DFT results

compound  space group  case  theory  remark  result  expt.
BaSrCl4  P4/mmm  +1.6% biaxial strain in the (110) plane  HSE06  -  me* 0.47 mₑ  -
Sc4LiCu2Zn  R-3m  -  r²SCAN  -  calculated bandgap 0.00 eV  -
Sc3Ag2In  P4/mmm  -  GGA-PBEsol  -  bulk modulus K 86 GPa  -
NbRhNi2  P4/mmm  -  r2SCAN+rVV10  -  near-Fermi-level density of states (DOS, window half-width ≈ 0.2 eV) 0.422 states/eV per atom; average electron speed at the Fermi level 2.557 10⁵ m/s  -
HgMn2GeO6  R3  -  PET-OMat-S (machine-learned potential)  without LO-TO splitting  top zone-centre optical mode 591 cm^-1  -
Hf2Co2Pt  P4/mbm  -  PET-OMat-S (machine-learned potential)  -  atomic volume 15.5 Å³/atom  -
VPt3  Pmmn  -  r2SCAN+rVV10  -  atomic volume 14.6 Å³/atom  VPt3 (Pm-3m): volume = 14.49 Å³/atom (diffraction)
HoCo3B2  P6/mmm  -  PBEsol+DMFT  -  largest persistent d-electron local moment in the paramagnet 0.114 μ_B; highest instantaneous on-site magnetic moment of the d electrons 1.416 μ_B; quasiparticle mass renormalisation 1.304  -
gallium  Pm-3n  -  HSE06  doubtful: the k-mesh, or the interpolation on it, may be too coarse  near-Fermi-level density of states (DOS, window half-width ≈ 0.2 eV) 0.406 states/eV per atom  -
ZrTaNbMoS8  Pmm2  -  TM  doubtful: a missing or small moment may come from starting with too little spin, or none  magnetization M 0.00 μB per atom  -
ScPdGa  P-6m2  -  r²SCAN  -  longitudinal acoustic velocity (polycrystalline average) 4.844 km s⁻¹; speed of sound (shear waves, polycrystal) 2.418 km s⁻¹; θD^el 311.7 K  -
YBO2Se  Cmc21  -1.2% uniaxial strain along [010]  SG4  doubtful  harmonic mean of the directional hole effective masses 0.681 mₑ  -
indium germanate  Fd-3m  -  r²SCAN  -  formation energy from the elements -1.88 eV atom⁻¹  -
Al2BN2Sb  P3m1  -  LDA  doubtful: it includes the strain energy of another functional's geometry  formation energy from the elements -0.78 eV atom⁻¹  -
AlB5N6  P3m1  -  GW (G0W0@PBE)  -  calculated bandgap 4.97 eV  -
ScMnNS  P4/mmm  -  GGA-PBEsol  -  bulk modulus K 123 GPa  -